Computed values

1. H-phase AlNTi2: DFT (LDA) cell volume per atom 12.6 Å3/atom
2. Mg4O8SiSn (#82): r2SCAN+D3(BJ)-ATM cell volume per atom 12.4 Å3/atom
3. scheelite-type ScVO4 (I41/a): PET-OMat-S (machine-learned potential) cell volume per atom 10.8 Å3/atom [lab value: ScVO4 (I41/amd): volume 11.72 Å³/atom (diffraction)]
4. perovskite F3KMg: HSEsol cell volume per atom 12.4 Å3/atom [lab value: volume 12.67 Å³/atom (diffraction)]
5. As2BiCd2SbSn2 (#5): CAM-B3LYP cell volume per atom 32.0 Å3/atom
6. HfTiZr6Pd4 (I4mm): TM cell volume per atom 19.2 Å3/atom
7. V3Co6ZnGa2 (Immm): PET-OMat-S (machine-learned potential) cell volume per atom 11.9 Å3/atom
8. Ga2HgSe2 (#12): DFT-PBEsol cell volume per atom 26.3 Å3/atom
9. L12 MnNi3 (Pm-3m): PET-OMat-S (machine-learned potential) cell volume per atom 11.2 Å3/atom [lab value: volume 11.60 Å³/atom (diffraction)]
10. FINa (#139): DFT-PBEsol cell volume per atom 23.6 Å3/atom
11. SbN2SeS (C2/m): SCAN+rVV10 cell volume per atom 23.7 Å3/atom
12. CaFHO (#160): SevenNet-0+D3(BJ) (machine-learned potential) cell volume per atom 13.5 Å3/atom